formula & space group & case & functional & remark & result & measured \\
\hline
Fe5Sc & P6/mmm & - & MS-B86bl & - & calculated Eg 0.00 eV & - \\
Al4Mo3 & I4/mmm & - & PET-OMat-S (machine-learned potential) & - & lowest q = 0 optical phonon frequency ν_opt (minus sign if imaginary) 112.6 cm-1 & - \\
MgV2O5 & Cmcm & - & PBEsol+DMFT & - & calculated Eg 1.19 eV & - \\
Ti2WZr2C5 & R3m & uniaxial [0001] strain of +1% & OFR2 & - & near-Fermi-level density of states (DOS, window half-width ≈ 0.2 eV) 0.236 states/eV per atom & - \\
AuNa5Cl4 & C2/m & - & HSE06 hybrid DFT & - & D_calc 3.183 g/cm3; average nearest-neighbor distance ⟨dNN⟩ 2.805 Å; a 13.56 Å; cell length b 4.005 Å; c-axis lattice parameter 10.03 Å; conventional unit cell angle β 119.6 deg & - \\
C8H8N4O2 & P2_1/c & at 2 GPa & HSE06+D3 & - & volume 8.1 A^3/atom & C8H8N4O2 (P21/c) at ambient pressure: volume 8.95 Å³/atom (100 K, diffraction) \\
InCdPS & R3m & - & r2SCAN meta-GGA & - & Hill-averaged shear modulus GH 25.95 GPa; VRH-averaged elastic modulus E 68.67 GPa; elastic modulus C11 106.9 GPa; elastic modulus C12 46.66 GPa; elastic modulus C13 40.66 GPa & - \\
Pt2ZrS3Te3 & P3m1 & on the lattice of Hf2ZrS3Te3 & r2SCAN+rVV10 & - & near-Fermi-level density of states (DOS, window half-width ≈ 0.2 eV) 0.340 states/eV per atom & - \\
HgZn7Se7Te & P3m1 & uniaxial [0001] strain of -1% & HSE06 hybrid DFT & - & calculated minimum direct band gap 1.192 eV; total energy per atom referenced to zero strain 0.833 meV per atom; σ (uniaxial, tension positive) -0.949 GPa & - \\
CoRh5 & P4/mmm & uniaxial [001] strain of -2% & DFT (PBEsol) & - & magnetic moment per atom 0.00 Bohr magnetons per atom & - \\
Tl2MnF5 & P4/mmm & - & PET-OMat-S (machine-learned potential) & - & elastic modulus C44 5.34 GPa; isotropic Poisson ratio (VRH) 0.335; polycrystalline longitudinal sound velocity 2.446 km/s; polycrystalline transverse sound velocity 1.219 km/s; θD from the mean sound velocity 149.8 K & - \\
NbInO4 & P2/c & biaxially strained by -2% in the (001) plane & r2SCAN meta-GGA & doubtful & me* 1.29 m_e & - \\
Zn4HgMgTe6 & P3m1 & - & r2SCAN meta-GGA & - & E_f -0.56 eV per atom & - \\
SnIn2Zn6Sc6 & C2/m & - & vdW-DF-cx & doubtful: it includes the strain energy of another functional's geometry & E_f -0.42 eV per atom & - \\
CaAg2SiSSe3 & Cm & - & HSE06 hybrid DFT & doubtful: it includes the strain energy of another functional's geometry & E_f -0.82 eV per atom & - \\
AgCuGeS3 & Cm & biaxially strained by -0.75% in the (001) plane & SevenNet-l3i5 (machine-learned potential) & - & volume 20.6 A^3/atom & - \\
W7Ge & I4/mmm & - & r2SCAN meta-GGA & - & volume 15.7 A^3/atom & - \\
CdCsCO3F & P-6m2 & - & GW (G0W0 from PBE) & - & calculated minimum direct band gap 3.319 eV & - \\
Ir4Mg2SrSi4 & I-42m & uniaxial [100] strain of -2% & r2SCAN meta-GGA & - & calculated Eg 0.00 eV & - \\
L12 Mn3Ge & Pm-3m & biaxially strained by -0.8% in the (111) plane & LAK & - & magnetic moment per atom 2.39 Bohr magnetons per atom & unstrained Mn3Ge (D0_22, I4/mmm): saturation moment per atom 0.23 μB (298 K, composition Mn3.4Ge) \\
AlPt12Si3 & P4/mmm & - & DFT (PBEsol) & - & E_f -0.47 eV per atom & - \\
BeMnSeTe & P3m1 & - & HSE06 hybrid DFT & - & largest atomic spin magnetic moment 4.510 μ_B & - \\
AuRb2I3Br2 & P-1 & - & DFT (PBEsol) & doubtful: the gap is so narrow that the bands may be inverted & me* 0.07 m_e & - \\
MgLi2I4 & P-1 & - & DFT (PBEsol) & doubtful & direction-averaged hole mass mh (harmonic mean) 0.910 m_e & - \\